First-principles data

Formula, Symmetry, System, Method, Calculated VBM–CBM gap [eV], observed
Sc₃IrO₆, "R3̄, #148", -0.5% biaxial strain in the (0001) plane, r²SCAN-L, 2.27, -
ZrVNi2Ge4, P4mm, -, DFT-r2SCAN, 0.00, -
PtCoGeSi, "P4mm, #99", -, DFT-PBEsol, 0.00, -
GaCuO₂, "R3̄m, #166", on the lattice of AuCuO2, optPBE-vdW, 0.00, "unstrained GaCuO2 (Pna21): band gap 1.47 eV (powder, diffuse reflectance absorption edge)"
ordered Ge₁.₅Si₀.₅C, "Cm, #8", at 7.5 GPa, DFT-r2SCAN, 0.00, -
C₆H₁₀Cl₄N₄Sn, "P1̄, #2", at 2 GPa, rVV10, 1.49, -
Ge₂ZrSnO₆, "Pm, #6", -, DFT-HSE06, 3.63, -
CuCrTe₂, "R3̄m, #166", at 2 GPa, DFT-r2SCAN, 0.00, -
TiMoTaC₃, "C2, #5", -, DFT (LDA), 0.00, -
Ca₈Pd₆CuAg, "Fmm2, #42", -1.5% biaxial strain in the (100) plane, DFT-PBEsol, 0.00, -
kesterite Cu₂HgSnS₄, -, -, HSE12s, 0.87, Cu2HgSnS4 (I-42m): optical gap 0.9 eV (at an unstated temperature)
Fe5Pt2PdNi2, P4/mmm, "+2.4% biaxial strain in the (100) plane, other dimensions held", DFT-PBEsol, 0.00, -
OsRhPtNi, "Pmmm, #47", +2.4% biaxial strain in the (010) plane, DFT-HSE06, 0.00, -
LiTiIrSi, F-43m, -, r²SCANh, 1.84, -
Sr2GeO4, Fddd, -, DFT-PBEsol, 3.46, -
Fe₃NiSi₄, "R3, #146", at 7.5 GPa, GAM, 0.00, -